GGA-PBE gives MgZn5O6 in P-4m2 a unit cell dimension a of 3.278 Å, a unit-cell parameter c of 13.80 Å, a ρ_calc of 5.008 g/cm3 and an average nearest-neighbor distance of 2.000 Å.
GGA-PBE predicts that alpha-gallium(III) oxide in R-3c (+1% biaxial strain in the (0001) plane) has a unit cell dimension a of 5.116 Å, a unit-cell parameter c of 13.55 Å, a ρ_calc of 6.080 g/cm3, an average nearest-neighbor distance of 1.965 Å, a distance from oxygen to the closest atom in its first coordination shell of 1.965 Å and a longest O–X distance (X = first-shell neighbor) of 2.118 Å. In experiments on unstrained Ga2O3 (α (corundum type), R-3c), a = 4.979, c = 13.429 Å (297 K, X-ray diffraction). In experiments on unstrained Ga2O3 (α (corundum), R-3c), the density is 6.4762 g/cm³ (297 K, X-ray density).
GGA-PBEsol gives an ultrathin sheet of NbWS4 (+1% uniaxial strain in its plane, at right angles to a shortest lattice vector) a unit cell dimension a of 3.223 Å, a b lattice parameter of 5.667 Å, an average nearest-neighbor distance of 2.414 Å, a thickness between the outermost atoms of 3.121 Å, a distance from niobium to the closest atom in its first coordination shell of 2.438 Å and a longest Nb–X distance (X = first-shell neighbor) of 2.470 Å.
GGA-PBE gives V8RuSn4Si2 in I-42m a unit cell dimension a of 10.05 Å and a unit-cell parameter c of 4.752 Å.
GGA-PBEsol gives tetragonal PTO (+0.8% biaxial strain in the (110) plane) a unit cell dimension a of 3.869 Å, a ρ_calc of 7.833 g/cm3, an average nearest-neighbor distance of 1.991 Å, a distance from oxygen to the closest atom in its first coordination shell of 1.758 Å, a longest O–X distance (X = first-shell neighbor) of 1.973 Å and an out-of-plane strain ε_⊥ for the (110) orientation of -0.409 %. In the lab, unstrained PbTiO3 (tetragonal, P4mm) shows a density of 7.95 g/cm³ (single crystal, 293 K). In the lab, unstrained PbTiO3 (P4mm) shows a = 3.901, c = 4.15 Å (300 K, synchrotron powder XRD).
GGA-PBEsol predicts that CoSn2 in I4/mcm (-1.5% biaxial strain in the (001) plane) has a unit cell dimension a of 6.184 Å, a unit-cell parameter c of 5.457 Å, a ρ_calc of 9.433 g/cm3, an average nearest-neighbor distance of 2.678 Å, a distance from cobalt to the closest atom in its first coordination shell of 2.678 Å and a longest Co–X distance (X = first-shell neighbor) of 2.728 Å. Measurements on unstrained CoSn2 (tI12, I4/mcm) find a = 6.36 Å.
PBE+U predicts that RbZnCrF6 in Imma has a unit cell dimension a of 7.320 Å, a b lattice parameter of 7.445 Å and a unit-cell parameter c of 10.58 Å.
DFT-LDA gives NiAl4 in C2/m (at 15 GPa) a unit cell dimension a of 8.692 Å, a b lattice parameter of 2.675 Å, a unit-cell parameter c of 6.370 Å, a ρ_calc of 4.367 g/cm3, an average nearest-neighbor distance of 2.473 Å and a distance from nickel to the closest atom in its first coordination shell of 2.453 Å.
GGA-PBEsol predicts that Hf2Ti2C3N in R-3m (-1% biaxial strain in the (0001) plane) has a unit cell dimension a of 3.116 Å, a unit-cell parameter c of 30.66 Å, a ρ_calc of 9.713 g/cm3, an average nearest-neighbor distance of 2.194 Å, a distance from hafnium to the closest atom in its first coordination shell of 2.203 Å and a longest Hf–X distance (X = first-shell neighbor) of 2.269 Å.
GGA-PBE gives chalcopyrite copper indium sulfide in I-42d a unit cell dimension a of 5.578 Å, a unit-cell parameter c of 11.24 Å, a ρ_calc of 4.607 g/cm3 and an average nearest-neighbor distance of 2.378 Å. Measurements on it find a = 5.52 Å (298 K) and a density of 4.75 g/cm³ (chalcopyrite).
GGA-PBE gives Ta2WPtSi4 in Pm (-0.75% uniaxial strain along [010]) a unit cell dimension a of 4.753 Å, a b lattice parameter of 4.150 Å, a unit-cell parameter c of 6.232 Å, a ρ_calc of 11.67 g/cm3, an average nearest-neighbor distance of 2.503 Å and a distance from tungsten to the closest atom in its first coordination shell of 2.462 Å.
GGA-PBE predicts that VNbO4 in Cmmm has a unit cell dimension a of 6.624 Å, a b lattice parameter of 6.731 Å, a unit-cell parameter c of 3.001 Å, a ρ_calc of 5.158 g/cm3, an average nearest-neighbor distance of 2.000 Å and a distance from niobium to the closest atom in its first coordination shell of 2.006 Å.
GGA-PBE gives Li2TaNbO6 in R3 (+3% uniaxial strain along [0001]) a unit cell dimension a of 5.150 Å, a unit-cell parameter c of 14.38 Å, a ρ_calc of 5.787 g/cm3, an average nearest-neighbor distance of 1.937 Å, a distance from oxygen to the closest atom in its first coordination shell of 1.895 Å and a longest O–X distance (X = first-shell neighbor) of 2.320 Å.
r2SCAN meta-GGA predicts that Sr2Ti2As2OF2 in I4/mmm has a unit cell dimension a of 4.042 Å, a unit-cell parameter c of 19.54 Å, a ρ_calc of 4.939 g/cm3 and an average nearest-neighbor distance of 2.373 Å. Experiment gives it a = 4.049 Å.
GGA-PBEsol predicts that SnMoO5 in Amm2 has a unit cell dimension a of 3.790 Å, a b lattice parameter of 3.783 Å, a unit-cell parameter c of 13.59 Å, a ρ_calc of 5.022 g/cm3 and an average nearest-neighbor distance of 1.889 Å.
PBE+U gives Cs3CoO3 in P2_1/c a unit cell dimension a of 8.002 Å, a b lattice parameter of 13.47 Å, a unit-cell parameter c of 7.247 Å and an angle between the a and c axes of the conventional cell of 113.0 °.
GGA-PBE predicts that Ge9Si in R3m (+1.5% biaxial strain in the (10-10) plane) has a unit cell dimension a of 4.043 Å, a unit-cell parameter c of 50.27 Å, a ρ_calc of 4.722 g/cm3, an average nearest-neighbor distance of 2.479 Å, a distance from germanium to the closest atom in its first coordination shell of 2.451 Å and a longest Ge–X distance (X = first-shell neighbor) of 2.526 Å.
GGA-PBEsol gives LiSb3O8 in P21/c (at 3 GPa) a unit cell dimension a of 5.612 Å, a b lattice parameter of 4.688 Å, a unit-cell parameter c of 10.30 Å, a ρ_calc of 6.172 g/cm3 and an average nearest-neighbor distance of 1.977 Å. In experiments on LiSb3O8 (P21/c), a = 5.602 Å (powder, X-ray diffraction, on the paper's own axes).
GGA-PBEsol predicts that Al3P2As in P3m1 (-1% uniaxial strain along [0001]) has a unit cell dimension a of 3.926 Å, a unit-cell parameter c of 9.499 Å, a ρ_calc of 2.852 g/cm3, an average nearest-neighbor distance of 2.374 Å, a distance from phosphorus to the closest atom in its first coordination shell of 2.358 Å and a longest P–X distance (X = first-shell neighbor) of 2.386 Å.
GGA-PBEsol predicts that AlGaO3 in R3c (+1% biaxial strain in the (11-20) plane) has a unit cell dimension a of 4.919 Å, a unit-cell parameter c of 13.33 Å, a ρ_calc of 5.204 g/cm3, an average nearest-neighbor distance of 1.889 Å, a distance from gallium to the closest atom in its first coordination shell of 1.915 Å and a longest Ga–X distance (X = first-shell neighbor) of 2.115 Å.
GGA-PBEsol predicts that HfSnO4 in P21/c (+3% uniaxial strain along [001]) has a unit cell dimension a of 5.821 Å, a b lattice parameter of 4.700 Å, a unit-cell parameter c of 5.935 Å, a ρ_calc of 8.058 g/cm3, an average nearest-neighbor distance of 2.070 Å and a distance from hafnium to the closest atom in its first coordination shell of 2.078 Å.
GGA-PBEsol gives ZrNbSi2 in Pmmm (at 5 GPa) a unit cell dimension a of 3.672 Å, a b lattice parameter of 3.791 Å, a unit-cell parameter c of 4.571 Å, a ρ_calc of 6.272 g/cm3, an average nearest-neighbor distance of 2.639 Å and a distance from zirconium to the closest atom in its first coordination shell of 2.639 Å.
r2SCAN meta-GGA gives CdZn2SSe2 in P3m1 a unit cell dimension a of 4.051 Å, a unit-cell parameter c of 9.955 Å, a ρ_calc of 5.083 g/cm3 and an average nearest-neighbor distance of 2.423 Å.
GGA-PBEsol gives Mn2CoNi in P4/mmm a unit cell dimension a of 2.856 Å, a unit-cell parameter c of 5.652 Å, a ρ_calc of 8.196 g/cm3, an average nearest-neighbor distance of 2.458 Å, a distance from nickel to the closest atom in its first coordination shell of 2.478 Å and a longest Ni–X distance (X = first-shell neighbor) of 2.478 Å.
GGA-PBE gives tantala in Cmmm (+1% uniaxial strain along [010]) a unit cell dimension a of 3.850 Å, a b lattice parameter of 13.28 Å, a unit-cell parameter c of 3.891 Å, a ρ_calc of 7.378 g/cm3, an average nearest-neighbor distance of 1.951 Å and a distance from oxygen to the closest atom in its first coordination shell of 1.922 Å. When unstrained Ta2O5 (α, orthorhombic (low)) is measured, the density is 8.3 g/cm³.
GGA-PBEsol predicts that LiAg5Sn2 in Pm has a unit cell dimension a of 5.106 Å, a b lattice parameter of 4.717 Å, a unit-cell parameter c of 5.870 Å, a ρ_calc of 9.206 g/cm3, an average nearest-neighbor distance of 2.877 Å and an angle between the a and c axes of the conventional cell of 90.50 °.
GGA-PBE predicts that rutile HfO2 in P42/mnm (+1.2% biaxial strain in the (001) plane) has a unit cell dimension a of 4.918 Å, a unit-cell parameter c of 3.202 Å, a ρ_calc of 9.028 g/cm3, an average nearest-neighbor distance of 2.098 Å, a distance from hafnium to the closest atom in its first coordination shell of 2.098 Å and a longest Hf–X distance (X = first-shell neighbor) of 2.122 Å. In experiments on unstrained HfO2 (phase not stated), the density is 10.108 g/cm³ (X-ray diffraction).
GGA-PBEsol predicts that zirconium silicate in Cmmm (at 5 GPa) has a unit cell dimension a of 6.334 Å, a b lattice parameter of 6.501 Å, a unit-cell parameter c of 2.942 Å, a ρ_calc of 5.024 g/cm3, an average nearest-neighbor distance of 1.840 Å and an average Zr-site bond length (6 nearest neighbors) of 2.058 Å. Experimentally, ZrSiO4 (zircon, I41/amd) at ambient pressure has a density of 4.6 g/cm³ (298 K).
GGA-PBE gives Sr3HfTi2O9 in P4/mmm (+1% biaxial strain in the (001) plane) a unit cell dimension a of 4.069 Å, a unit-cell parameter c of 11.92 Å, a ρ_calc of 5.733 g/cm3, an average nearest-neighbor distance of 2.149 Å, a distance from oxygen to the closest atom in its first coordination shell of 1.920 Å and a longest O–X distance (X = first-shell neighbor) of 2.098 Å.
GGA-PBEsol predicts that LaYAl2O6 in Imm2 (-4.5% uniaxial strain along [001]) has a unit cell dimension a of 5.321 Å, a b lattice parameter of 7.608 Å, a unit-cell parameter c of 5.071 Å, a ρ_calc of 6.112 g/cm3, an average nearest-neighbor distance of 1.956 Å and a distance from aluminum to the closest atom in its first coordination shell of 1.861 Å.
DFT-LDA predicts that In2GaAlO6 in Cm (+2.25% uniaxial strain along [010]) has a unit cell dimension a of 11.80 Å, a b lattice parameter of 3.204 Å, a unit-cell parameter c of 5.929 Å, a ρ_calc of 6.300 g/cm3, an average nearest-neighbor distance of 1.910 Å and a distance from oxygen to the closest atom in its first coordination shell of 1.813 Å.
GGA-PBEsol predicts that GeSi4C in P3m1 (-1% biaxial strain in the (0001) plane) has a unit cell dimension a of 3.576 Å, a unit-cell parameter c of 9.098 Å, a ρ_calc of 3.247 g/cm3, an average nearest-neighbor distance of 2.127 Å, a distance from silicon to the closest atom in its first coordination shell of 1.904 Å and a longest Si–X distance (X = first-shell neighbor) of 2.373 Å.